Q: What does r²SCAN give for a (11-1) slab of monoclinic CaSiO3 in C2/c, #15 (remark: perhaps lowered by a distortion)?
A: The γ_surf is 0.76 J m⁻².

Task: estimate the r²SCAN result for hexagonal Sr3CoC3N3 in P63/m, #176.
Answer: incompressibility 66 GPa

Q: What does the study of adsorption in the RPA (on RPBE's orbitals and structures) give for a (111) slab of L12 GaPt3?
A: The energy of on-top CO relative to the most favourable alternative site in the random-phase approximation is -0.03 eV.

Q: What does r²SCAN+rVV10 give for tetragonal PdBF5 in P4/n, #85?
A: The calculated electronic band gap is 1.51 eV.

Q: What does r²SCAN give for the (010) surface of MoAl2 in Cmcm?
A: The γ_surf is 1.83 J m⁻².

Task: estimate the r²SCAN+rVV10 result for CuZn2(BC4N4)3(CN)4 in Cm (no spin).
Answer: formation enthalpy 0.33 eV/atom

Q: What does HSE06 give for tetragonal VPrO4 in I41/amd, #141 (remark: 4f levels left out)?
A: The calculated smallest direct gap is 4.53 eV.
Experimentally, it has a band gap of 3.06 eV (optical absorption).

Q: What does HSE06 give for BiInTe in Pnma?
A: The calculated electronic band gap is 1.06 eV.

Task: estimate the r²SCAN result for a single iridium impurity atom in FeB-type TiSi.
Answer: solution energy of Ir 0.11 eV, solution energy of Ir at the solubility limit 1.74 eV and change in crystal volume on incorporating a single iridium impurity 6.5 Å³

Task: estimate the r²SCAN+rVV10 result for orthorhombic AlY3S6 in Cmc21, #36.
Answer: incompressibility 72 GPa

Task: estimate the r²SCAN result for the neutral Ti vacancy (VTi) in orthorhombic CuTiGe in Pnma, #62.
Answer: net moment change per monovacancy (ΔM_vac) 0.00 Bohr magnetons

Task: estimate the r²SCAN+rVV10 result for rhombohedral MoCa3O6 in R3, #146.
Answer: incompressibility 120 GPa

Task: estimate the r²SCAN result for cubic PbSc3N in Pm-3m, #221 (partner: Ag(001), face: (1 0 0)).
Answer: adhesion work on the Ag(001) surface (r2SCAN meta-GGA) 1.71 J m⁻²

Task: estimate the r²SCAN result for tetragonal SnPd6Hf in P4/mmm, #123.
Answer: average volume per atom 15.9 A^3/atom

Task: estimate the r²SCAN+U, scaled to measurement result for monoclinic Ca2MgB2O6 in C2/m, #12.
Answer: Mn²⁺ luminescence energy from r2SCAN+U 1.80 eV

Q: What does r²SCAN with the RPA's correction give for a neutral N vacancy in SrMg2N2 in P-3m1?
A: The nitrogen vacancy energy E_vac with the random-phase approximation (RPA) correction is 4.26 eV.

Q: What does r²SCANh give for monoclinic Nb15TaBa8O48 in Cm, #8?
A: The calculated band gap with SOC is 3.54 eV, the calculated density is 5.70 g cm⁻³ and the energy relative to competing phases is 24 meV per atom.

Task: estimate the HSE06 result for rhombohedral Fe4CoZnO8 in R3m, #160.
Answer: calculated smallest direct gap 2.14 eV

Q: What does r²SCAN give for In7Ga8Al16WO48 in C2?
A: The calculated density is 4.93 g cm⁻³, the energy relative to competing phases is 133 meV per atom and the cohesion energy is 5.53 eV/atom.

Q: What does r²SCAN give for a (111) slab of monoclinic Zr8N5 in C2/m, #12?
A: The γ_surf is 2.15 J m⁻².

Task: estimate the r²SCAN result for Hf7Nb(P2O7)8 in P1.
Answer: calculated density 3.86 g cm⁻³, energy relative to competing phases 1 meV per atom and cohesion energy 6.14 eV/atom

Task: estimate the r²SCAN result for monoclinic IrNiO4 in P2/c, #13.
Answer: shear modulus μ 97 GPa and Young's modulus E 244 GPa

Task: estimate the r²SCAN result for cubic ZnCd3S4 in P-43m, #215.
Answer: calculated density 4.63 g cm⁻³, energy relative to competing phases 13 meV per atom and cohesion energy 2.90 eV/atom

Task: estimate the HSE06 with spin-orbit coupling where it matters, averaged at 300 K, over all directions result for cubic AuSr2Sb in Fm-3m, #225.
Answer: average hole effective mass (HSE06) 0.16 m_0